First-principles data

| formula | space group | case | functional | remark | total magnetic moment per atom [Bohr magnetons per atom] | experiment |
|---|---|---|---|---|---|---|
| Fe2Pd6Au (010) | Fmmm | 11.4 Å thin film | HSE06 | doubtful: the cells may be in different spin or electronic states, so their differences needn't come from the stated change | 0.95 | - |
| PbMn2O6 (11-20) | P-31m | 9.8 Å thin film | LDA | not the ground state | 0.40 | - |
| clinopyroxene NaFeGe2O6 (001) | - | 5.3 Å thin film | MS1 | not the ground state | 0.50 | - |
| EuPtGe | P213 | - | r2SCAN | - | 2.32 | - |
| Ca2CrNbO6 (010) | P21/c | 8.2 Å thin film | r²SCAN+rVV10 | not the ground state | 0.30 | - |
| Heusler GdCu2In (110) | - | 4.6 Å thin film | r2SCAN | - | 1.90 | - |
| RbFeO6I | P312 | - | vdW-DF-cx | - | 0.22 | - |
| Fe3Sn | P63/mmc | - | HSE06 | - | 2.07 | saturation moment per atom 1.7 μB (single crystal, 2 K, SQUID magnetometry) |
| Cs2KNiF6 (110) | Fm-3m | 9.4 Å thin film | PBEsol | doubtful: the cell isn't fully relaxed | 0.10 | - |
| hexagonal iron germanide | P6/mmm | - | PBEsol+SOC | - | 0.64 | FeGe (B20, P213): saturation moment per atom 0.5 μB (bulk, field-saturated helimagnet) |
| vanadium(III) oxyfluoride | Pnma | - | MS1 | - | 0.67 | - |
| IrCo | P-3m1 | (10-11) surface, 8.8 Å film | PBEsol | - | 0.84 | - |